ErMnNi4 [F-43m, no. 216]; r²SCAN; calculated energy gap 0.00 eV
Sr2ZnCd3Ge2Si2 [C2]; PET-OMat-S (machine-learned potential); volume 23.0 Å3/atom
MgPt2Zn2Ga2 [R-3m]; PBEsol; ρ(300 K) 8.6 micro-ohm cm
B4N3P [Cm]; HSE06; calculated energy gap 1.87 eV
Mg6ZrO8 [Fm-3m, no. 225]; r2SCAN+D3(BJ); static εr 11.7
Cu2Ga2Se3S [C2, no. 5]; HSE06 (remark: without LO-TO splitting); maximum zone-center phonon frequency (no LO-TO splitting) 335 cm^-1
Hf2ZrS3Te3 [P3m1, no. 156]; rVV10; min. optical phonon freq. at Γ (imag. as negative) 17.51 cm^-1
Cu2InAlS4 [I-42m, no. 121], uniaxial [001] strain of -3%; PET-OMAD-S (machine-learned potential); volume 19.2 Å3/atom
MoGeO2 [C2/m, no. 12], (010)-plane biaxial strain: -3%; PBEsol (remark: without LO-TO splitting); maximum zone-center phonon frequency (no LO-TO splitting) 634 cm^-1
TiZnIn2 [P4/mmm, no. 123]; PBEsol (remark: without LO-TO splitting); maximum zone-center phonon frequency (no LO-TO splitting) 240 cm^-1
Ag2SnGeCl6 [R3, no. 146]; B3PW91; calculated Eg (direct) 4.812 eV
Mn3ZnS2Te2 [Pm, no. 6]; r2SCAN+rVV10; magnetization M 0.00 μ_B/atom
MgCdSTe [Pmm2, no. 25], -4.5% (001) biaxial strain, out-of-plane dimension fixed; revPBE0; calculated Eg (direct) 2.754 eV
ZnMg3S3Se [R3m, no. 160], +1.5% (11-20) biaxial strain, out-of-plane dimension fixed; sX-LDA; calculated energy gap 2.66 eV
Ge3Se2S [P-1]; LDA (remark: doubtful: the gap is so narrow that the bands may be crossed or inverted); calculated energy gap 0.03 eV
SnZrSiGeO7 [P1]; HSE06; volume 13.3 Å3/atom
Mg2Si2PSbAs2 [C2]; SevenNet-l3i5 (machine-learned potential); bulk modulus K 56 GPa
Zr2Ta2Rh [I4/mmm, no. 139]; HSE06 (remark: doubtful: it includes the strain energy of another functional's geometry); heat of formation -0.38 eV/atom
TaReS2Se2 [P3m1]; rVV10 (remark: without LO-TO splitting); maximum zone-center phonon frequency (no LO-TO splitting) 361 cm^-1
CaAg2SiSTe3 [Cm]; PBEsol (remark: doubtful); mean clamped-ion dielectric constant 8.996; polarization-averaged long-wavelength refractive index 2.999
Sn2CdS2Se [P3m1, no. 156], lattice parameters set to Pb2CdS2Se values; HSE06; calculated Eg (direct) 0.793 eV
ZnGa2GeN4 [I-42m], +1.5% biaxial strain in the (001) plane; AK13; calculated energy gap 2.24 eV; vs expt.: unstrained ZnGa2GeN4 (alloy, P63mc): band gap = 3.02 eV
Sr2Bi2O7 [Imma]; r²SCAN; min. optical phonon freq. at Γ (imag. as negative) 57.52 cm^-1
Ti3TaIn2C2 [P3m1, no. 156]; HSE06; calculated energy gap 0.00 eV
YPd2ZnGa2 [P-3m1]; r²SCAN; phonon-limited basal-plane resistivity at 300 K 21.34 micro-ohm cm; ρph(300 K) along c 41.41 micro-ohm cm; electron-phonon interaction constant lambda 0.639; mean free path of electrons at 300 K 5.233 nm
LiVPtZn [F-43m]; HSE06; calculated Eg (direct) 0.823 eV
BaLaIn2 [P4/mmm, no. 123]; PET-OMAD-S (machine-learned potential); volume 32.9 Å3/atom
MoN2 (molybdenum dinitride) [Fd-3m, no. 227]; PBEsol; heat of formation -0.06 eV/atom
Pt2AgCu3 [P4/mmm]; PBEsol; bulk modulus K 190 GPa
InBi [F-43m]; HSE06; calculated energy gap 0.00 eV
AlNbO4 (aluminum orthoniobate) [F-43m, no. 216]; LDA (remark: doubtful); hole eff. mass (directional harmonic avg.) 2.254 m₀
Ru3RhAl4 [Pmmm]; BLYP; N(E) within ~0.2 eV of EF 0.652 states/eV per atom